First-principles data

Q: What does DFT (LDA) give for ZrSnS4 (P-3m1)?
A: The calculated bandgap energy is 0.54 eV.

Task: estimate the rSCAN result for CdTe (cadmium telluride) (uniaxial [001] strain of +2.4%) (remark: without LO-TO splitting).
Answer: highest optical phonon frequency at Γ 137 cm-1
Experimentally, unstrained CdTe (F-43m) has a highest zone-centre phonon of 141 cm⁻¹ (Raman scattering).

Task: estimate the DFT-PBEsol result for barium calcium titanium oxide (BaCa₂Ti₃O₉) (Cmmm) (+1% equibiaxial strain in (100)).
Answer: a-axis lattice constant 5.483 angstrom, b 16.65 angstrom, c-axis lattice parameter 3.932 angstrom, mass per unit volume 4.674 g/cm^3, ⟨dNN⟩ 2.093 angstrom and shortest Ti nearest-neighbour distance 1.927 angstrom

Q: What does DFT-PBEsol give for Hg₆SSe₅ (P3m1) (constrained to the Cd₆SSe₅ lattice) (remark: doubtful)?
A: The isotropic shear modulus μ (Hill approximation) is 11.82 GPa, the Hill Young's modulus EH is 33.26 GPa, the elastic constant C11 is 75.18 GPa, the elastic constant C12 is 56.36 GPa, the elastic constant C13 is 45.29 GPa and the elastic constant C33 is 89.40 GPa.

Q: What does PET-OMat-S (machine-learned potential) give for CaF2-type cobalt disilicide?
A: The compression modulus is 178 GPa.
In experiments on CoSi2 (Fm-3m), the bulk modulus is 158 GPa (298 K, 660 A film on Si(100), from fitted C11 and C12, Brillouin scattering).

Q: What does DFT-r2SCAN give for PdSb (palladium antimonide) (P6₃/mmc) (input structure: wurtzite (B4))?
A: The average DOS within approximately ±0.2 eV of the Fermi level is 0.639 states/eV per atom and the ΔE (vs. P63/mmc phase) is 278.2 meV per atom.

Q: What does DFT-PBE give for YVO3 (Pnma) (started as P21/c) (remark: doubtful: it includes the strain energy of another functional's geometry)?
A: The formation energy from the elements is -3.03 eV/atom.

Task: estimate the DFT (LDA) result for Zr2Fe3Ge (P63/mmc) (-1.2% biaxial strain in the (0001) plane).
Answer: strain perpendicular to the (0001) plane 1.036 %

Q: What does PBEsol+D3(BJ) give for a two-dimensional structure of tin mercury bismuth telluride (SnHgBi₄Te₈) (remark: doubtful)?
A: The VBM depth below vacuum is 5.29 eV.

Q: What does PET-MAD-S 1.6 (machine-learned potential) give for tantalum titanium carbide (Ta₃Ti₂C₅) (I4/mmm)?
A: The elastic constant C44 is 122.3 GPa, the Poisson's ratio νH in the Hill approximation is 0.229, the polycrystalline longitudinal elastic wave velocity vl is 6.578 km/s, the polycrystalline transverse sound velocity is 3.901 km/s and the Debye temperature ΘD from the average sound velocity is 582.5 K.

Task: estimate the PET-MAD-S 1.6 (machine-learned potential) result for BaCaW2O8 (I-4) (remark: without LO-TO splitting).
Answer: highest optical phonon frequency at Γ 938 cm-1

Task: estimate the DFT-r2SCAN result for AgCd2CCl (Imma) (Ima2 order).
Answer: effective mass of electrons 0.25 m_e

Q: What does DFT-PBE give for intermetallic Ni₅Pd₃ (I4/mmm) (+0.5% equibiaxial strain in (001))?
A: The net magnetization is 0.59 μ_B/atom.

Task: estimate the DFT-r2SCAN result for InAlGa2As2Sb2 (Pm) (remark: doubtful: it includes the strain energy of another functional's geometry).
Answer: formation energy from the elements -0.32 eV/atom

Task: estimate the DFT-r2SCAN result for intermetallic TaNi₃ (Pmmn).
Answer: V/N 12.0 Å³/atom
When TaNi3 (Pmmn) is measured, the volume is 12.22 Å³/atom (diffraction).

Task: estimate the DFT (LDA) result for SrIn2P2 (P63/mmc).
Answer: calculated bandgap energy 0.20 eV